Calculated properties

delta′-dititanium nitride, Rh on the Ti site (Rh_Ti), site fraction 1/20 by vdW-DF2 => density of electronic states g(E) within roughly 0.4 eV on either side of the Fermi level 0.634 states/eV per atom
TaW4N5 (space group P-6m2, no. 187), neutral vacancy on the W sublattice (V_W) (site 2 of 2), 40-atom simulation cell by PBEsol => density of electronic states g(E) within roughly 0.4 eV on either side of the Fermi level 0.398 states/eV per atom
Ti4Fe2As3, slab model of the (010) surface, approximately 11 Å in thickness, {10-10}-oriented in the parent hexagonal frame, hafnium in place of the outermost titanium by HSE06 => computed electronic band gap 0.00 eV
Cd5HgSeTe5 (space group P3m1, no. 156), Zn on the Hg site (Zn_Hg), site fraction 1/4 by r2SCAN+D4 (remark: doubtful: it includes the strain energy of another functional's geometry) => substitutional energy -0.72 eV
CsBiSe2 (space group R-3m), Pb substituting for Bi, 1 in 7 by HSE06 => cell parameter a 4.342 angstrom, c-axis lattice parameter 25.12 angstrom, mean distance between the dopant and its 6 nearest neighbours 2.988 angstrom, change in cell volume per atom 0.201 %
Sr2Cu3S2O3 (space group Imm2) by LDA => volume per atom 14.7 Å³/atom
Sc4RhPd3 (space group P4/mmm, no. 123), In on the Pd site (In_Pd) (next to 6 Pd and 8 Sc), site fraction 1/12 by HSE06 => density of electronic states g(E) within roughly 0.4 eV on either side of the Fermi level 0.498 states/eV per atom
SrGaSi (space group I4_1md, no. 109), Y on the Sr site (Y_Sr), site fraction 1/10 by r²SCAN => density of electronic states g(E) within roughly 0.4 eV on either side of the Fermi level 0.350 states/eV per atom
In5Al2PAs6 (space group I-4m2, no. 119), neutral In antisite on the As site (In_As) (site 1 of 3), supercell size: 28 atoms, reference: pure elements by r²SCAN => E_form 2.87 eV
cobalt diselenide (CoSe2), slab model of the (100) surface, ~9 Å thick by LDA => computed electronic band gap 0.00 eV
Ni3Cu4 (space group I4/mmm, no. 139), neutral H interstitial (H_i), 35-atom simulation cell by r²SCAN => density of electronic states g(E) within roughly 0.4 eV on either side of the Fermi level 0.752 states/eV per atom, spin polarization P close to the Fermi level -36.96 %, total spin moment per cell 5.868 μ_B, largest single-site spin moment (m_max) 0.674 μ_B
Cs2Tl3Br5 (space group C2/m), Zn substituting for Tl (6-fold site), 1 in 9 by DD-PBE0 => computed max. energy gap near EF 2.963 eV, computed E_LUMO − E_HOMO 1.690 eV, total spin moment per cell 1 μ_B, largest single-site spin moment (m_max) 0.091 μ_B
potassium calcium bromide (KCaBr3) (space group R-3, no. 148), (11-20) surface plane, t_film = 7.6 Å by HSE06 => mean nearest-neighbor separation 2.913 angstrom, film thickness t from the outermost nuclear positions 6.684 angstrom, shortest interatomic distance 2.788 angstrom
TaW3Mo8 (space group Immm, no. 71), (001) surface plane, t_film = 4.7 Å by HSE06 => E_vac − EF 3.78 eV
Ta3WAs4 (space group Cc, no. 9) by vdW-DF2 (remark: doubtful: it includes the strain energy of another functional's geometry) => enthalpy of formation -0.06 eV per atom
tetragonal lanthanum vanadate (space group I4_1/amd, no. 141), In on the vanadium site (In_V), site fraction 1/6 by PBEsol (remark: doubtful: the moment doesn't fit the electron count, so bands are partly filled on this k-mesh) => computed max. energy gap near EF 2.877 eV, computed E_LUMO − E_HOMO 0.000 eV [experiment: undoped LaVO4 (monoclinic monazite, P21/c): band gap = 3.4 eV (powder, 300 K, diffuse reflectance)]